Task: estimate the PET-MAD-S 1.6 (machine-learned potential) result for CdPbS2 in P4/mmm (at 2 GPa).
Answer: average volume per atom 23 Å^3/atom

Task: estimate the r2SCAN result for LaPt5 in P6/mmm (remark: doubtful: it includes the strain energy of another functional's geometry).
Answer: E_f -0.8 eV atom⁻¹

Q: What does PBE+D3(BJ) give for NbSe8W3 in Imm2 (at 2 GPa)?
A: The average volume per atom is 19 Å^3/atom.

Task: estimate the HSE06@PBE result for GaInO6Y2 in P-6m2.
Answer: calculated band gap 3.9 eV

Q: What does PBEsol give for Co3Fe2Pt in Cmmm (+0.8% biaxial strain in the (100) plane)?
A: The DOS near EF (about ±0.2 eV) is 0.876 states/eV per atom, the DOS spin polarization near EF is -64.67 %, the highest spin moment of any atom is 2.734 μB, the E(ε) − E(0) is 1.985 meV/atom and the average in-plane normal stress (+ tensile, − compressive) is 3.442 GPa.

Q: What does optB88-vdW give for HfN4Nb2V in Pmm2?
A: The DOS near EF (about ±0.2 eV) is 0.443 states/eV per atom.

Q: What does SevenNet-0+D3(BJ) (machine-learned potential) give for ScAlO3 in R3c?
A: The compression modulus is 192 GPa.
In the lab, ScAlO3 (Pnma) shows a bulk modulus of 218 GPa (isothermal equation of state from diffraction to 5.2 GPa).

Task: estimate the GFN1-xTB (tight binding) result for ordered PbS0.2Te0.8 in I4/mmm (at 2 GPa).
Answer: average volume per atom 28 Å^3/atom